At the r²SCAN level, alpha-Al2O3 shows an isotropic shear modulus μ (Hill approximation) of 165.0 GPa, a polycrystalline Young's modulus (Hill) of 407.6 GPa, an elastic stiffness constant C11 of 500.1 GPa, an elastic stiffness constant C12 of 163.1 GPa and an elastic stiffness constant C13 of 119.6 GPa. Measurements on it find a shear modulus of 145 GPa (ceramic, 99.8% alumina, sintered, not fully dense, sonic method), a Young's modulus of 380 GPa (α), a C11 of 496.9 GPa (α), a C12 of 165.4 GPa (corundum, single crystal, 298 K) and a C13 of 115 GPa (sapphire (corundum), 298 K).
At the GFN1-xTB (tight binding) level, orthorhombic GaAl3As4 (No. 25) shows an isotropic shear modulus μ (Hill approximation) of 28.30 GPa, a polycrystalline Young's modulus (Hill) of 74.06 GPa, a Poisson's ratio νH in the Hill approximation of 0.308, an empirically estimated Vickers hardness of 4.273 GPa, an aggregate compressional wave velocity VP of 4.931 km/s and an aggregate shear-wave velocity VS of 2.595 km/s.
At the PET-OMAD-S (machine-learned potential) level, orthorhombic Cr2MoO9 (No. 65) shows an isotropic shear modulus μ (Hill approximation) of 103.4 GPa and a polycrystalline Young's modulus (Hill) of 256.9 GPa.
According to LDA, rhombohedral MgZnO2 (No. 166) has an isotropic shear modulus μ (Hill approximation) of 89.68 GPa, a polycrystalline Young's modulus (Hill) of 231.1 GPa and a relative energy E_rel (reference: Pmn21 structure) of -21.44 meV/atom.
At the Stillinger-Weber (force field) level, CdHg2Se3 (C222) shows an isotropic shear modulus μ (Hill approximation) of 22.54 GPa and a polycrystalline Young's modulus (Hill) of 59.11 GPa.
According to SevenNet-l3i5 (machine-learned potential), orthorhombic KNaVNbO6 (No. 47) has an isotropic shear modulus μ (Hill approximation) of 90.99 GPa and a polycrystalline Young's modulus (Hill) of 232.7 GPa.
According to PBE, tetragonal Pb2ZrHfO6 (No. 123) has an isotropic shear modulus μ (Hill approximation) of 81.62 GPa, a polycrystalline Young's modulus (Hill) of 209.2 GPa, an elastic stiffness constant C11 of 263.1 GPa, an elastic stiffness constant C12 of 127.9 GPa and an elastic stiffness constant C13 of 87.54 GPa.
According to PET-MAD-S 1.6+D3(BJ) (machine-learned potential), monoclinic Al8Te3Se3S2 (No. 6) has an isotropic shear modulus μ (Hill approximation) of 15.70 GPa and a polycrystalline Young's modulus (Hill) of 39.55 GPa.
According to MACE-MPA-0 (machine-learned potential), rhombohedral Hg5S4Se (No. 160) has an isotropic shear modulus μ (Hill approximation) of 14.27 GPa, a polycrystalline Young's modulus (Hill) of 38.82 GPa, an elastic stiffness constant C11 of 70.55 GPa, an elastic stiffness constant C12 of 35.54 GPa, an elastic stiffness constant C13 of 30.96 GPa and an elastic stiffness constant C33 of 79.11 GPa.
At the MACE-MPA-0 (machine-learned potential) level, Ru2GeSi (P21/m) shows an isotropic shear modulus μ (Hill approximation) of 106.0 GPa and a polycrystalline Young's modulus (Hill) of 269.0 GPa.
At the PET-OMat-S (machine-learned potential) level, NbPt2Ta3 (Pmc21) shows an isotropic shear modulus μ (Hill approximation) of 40.96 GPa and a polycrystalline Young's modulus (Hill) of 115.3 GPa.
According to MACE-MPA-0 (machine-learned potential), ThHf2O6 (C2/m) has an isotropic shear modulus μ (Hill approximation) of 60.46 GPa, a polycrystalline Young's modulus (Hill) of 157.6 GPa, a Poisson's ratio νH in the Hill approximation of 0.304, an aggregate compressional wave velocity VP of 5.032 km/s, an aggregate shear-wave velocity VS of 2.672 km/s and a θD^el of 361.1 K.
According to PET-OMat-S (machine-learned potential), hexagonal CaTiGa4 (No. 191) has an isotropic shear modulus μ (Hill approximation) of 31.08 GPa, a polycrystalline Young's modulus (Hill) of 79.56 GPa, an elastic stiffness constant C11 of 103.6 GPa, an elastic stiffness constant C12 of 64.23 GPa, an elastic stiffness constant C13 of 36.08 GPa and an elastic stiffness constant C33 of 78.11 GPa.
At the EAM (force field) level, trigonal NiAgCu2 (No. 164) shows an isotropic shear modulus μ (Hill approximation) of 29.90 GPa, a polycrystalline Young's modulus (Hill) of 82.60 GPa, an elastic stiffness constant C11 of 147.7 GPa, an elastic stiffness constant C12 of 101.1 GPa, an elastic stiffness constant C13 of 83.36 GPa and an elastic stiffness constant C33 of 220.2 GPa.
According to MACE-MPA-0 (machine-learned potential), YPb3 (Pm-3m) has an isotropic shear modulus μ (Hill approximation) of 12.44 GPa, a polycrystalline Young's modulus (Hill) of 34.37 GPa, an elastic stiffness constant C11 of 58.16 GPa, an elastic stiffness constant C12 of 43.27 GPa, an elastic stiffness constant C44 of 17.55 GPa and a Poisson's ratio νH in the Hill approximation of 0.381.
According to PET-MAD-S 1.6 (machine-learned potential), orthorhombic TiHfSi4 (No. 22) has an isotropic shear modulus μ (Hill approximation) of 94.79 GPa and a polycrystalline Young's modulus (Hill) of 229.9 GPa.
At the MACE-MPA-0 (machine-learned potential) level, orthorhombic WSnSi (No. 63) shows an isotropic shear modulus μ (Hill approximation) of 100.5 GPa, a polycrystalline Young's modulus (Hill) of 251.4 GPa, a Poisson's ratio νH in the Hill approximation of 0.250, an aggregate compressional wave velocity VP of 5.186 km/s, an aggregate shear-wave velocity VS of 2.993 km/s and a θD^el of 390.1 K.
At the PET-OMat-S+D3(BJ) (machine-learned potential) level, rhombohedral Mg2AsBr (No. 160) shows an isotropic shear modulus μ (Hill approximation) of 9.99 GPa, a polycrystalline Young's modulus (Hill) of 26.89 GPa, an elastic stiffness constant C11 of 61.84 GPa, an elastic stiffness constant C12 of 38.33 GPa, an elastic stiffness constant C13 of 13.47 GPa and an elastic stiffness constant C33 of 32.97 GPa.
According to PET-OMat-S (machine-learned potential), cubic CsLiTa2O6 (No. 225) (at 2.5 gigapascals) has an isotropic shear modulus μ (Hill approximation) of 119.8 GPa, a polycrystalline Young's modulus (Hill) of 298.6 GPa, an elastic stiffness constant C11 of 407.2 GPa, an elastic stiffness constant C12 of 90.60 GPa, an elastic stiffness constant C44 of 99.30 GPa and a Poisson's ratio νH in the Hill approximation of 0.246.
At the SevenNet-l3i5 (machine-learned potential) level, cubic Mn4N (No. 221) shows an isotropic shear modulus μ (Hill approximation) of 87.64 GPa, a polycrystalline Young's modulus (Hill) of 225.6 GPa, an elastic stiffness constant C11 of 402.0 GPa, an elastic stiffness constant C12 of 63.95 GPa, an elastic stiffness constant C44 of 54.62 GPa and a Poisson's ratio νH in the Hill approximation of 0.287.
According to r²SCAN, antifluorite Mg2Sn (No. 225) has an isotropic shear modulus μ (Hill approximation) of 36.72 GPa, a polycrystalline Young's modulus (Hill) of 87.26 GPa, an elastic stiffness constant C11 of 89.29 GPa, an elastic stiffness constant C12 of 25.34 GPa and an elastic stiffness constant C44 of 40.27 GPa. In experiments on Mg2Sn (Fm-3m), the shear modulus is 34.2 GPa (single crystal, isotropic average of measured single-crystal elastic constants), the C11 is 82.4 GPa (sound velocities), the C12 is 20.8 GPa (300 K) and the C44 is 36.6 GPa.
At the PBE level, tetragonal Al2PN (No. 115) shows an isotropic shear modulus μ (Hill approximation) of 62.90 GPa, a polycrystalline Young's modulus (Hill) of 160.3 GPa, an elastic stiffness constant C11 of 201.3 GPa, an elastic stiffness constant C12 of 65.53 GPa, an elastic stiffness constant C13 of 93.79 GPa and an elastic stiffness constant C33 of 158.2 GPa.
At the MACE-MPA-0 (machine-learned potential) level, FeSi-type RuSi (P213) shows an isotropic shear modulus μ (Hill approximation) of 115.6 GPa, a polycrystalline Young's modulus (Hill) of 289.6 GPa, an elastic stiffness constant C11 of 300.3 GPa, an elastic stiffness constant C12 of 142.5 GPa and an elastic stiffness constant C44 of 149.3 GPa.
According to PET-OMAD-S (machine-learned potential), Sc2Ru2GeSi (Pmn21) has an isotropic shear modulus μ (Hill approximation) of 46.76 GPa and a polycrystalline Young's modulus (Hill) of 126.7 GPa.